Calculated properties

Compound	Space group	System	measured	Functional	Remark	Theoretical smallest direct gap [eV]
PNO2Cl6	C2/m	-	-	rVV10	-	0.863
PdPtSe2	Pmmm	on the lattice of PdPtS2	-	LAK	doubtful: the gap is so narrow that the bands may be crossed or inverted	0.534
CuCNSe	R3m	on the lattice of CuCNS	-	HSEsol	-	3.205
RbKCa2As2	P4mm	on the lattice of RbKCa2P2	-	evGW0@PBEsol	-	2.709
CdAt2	R-3m	at 1 GPa	-	rMS-RPBEl	-	1.708
Lu2C3N6	R-3c	-0.8% uniaxial strain along [1-100]	-	RS-DDH	-	6.426
Pb4P2IBr	P2/m	on the lattice of Ba4P2IBr	-	MN15-L	doubtful: the gap is so narrow that the bands may be crossed or inverted	0.155
CdZnAl4O8	F-43m	-	-	HSE06	-	5.069
cubic antiperovskite Ca3GeO	Pm-3m	at 4 GPa	Ca3GeO (Imma): optical gap 0.8 eV (from a Tauc plot for a direct gap, at room temperature, by diffuse reflectance, on a pressed powder)	HSE06	-	0.445
LiAu2BiCl6	R-3	-	-	CAM-B3LYP	-	6.493
PbSi3CGe3	Pmm2	-	-	HSEsol	doubtful	0.648
MgSeO4	Cmcm	-	-	sX-LDA	-	5.363
SrVNO2	Ima2	-	-	evGW@r2SCAN	-	3.951
Sr2SeTe	R-3m	on the lattice of Ca2SeTe	-	HSE06	-	2.885
LuCaPO	R-3m	-	-	TASK	-	2.911
CaTlSCl	R3m	-	-	DD-PBE0	-	4.365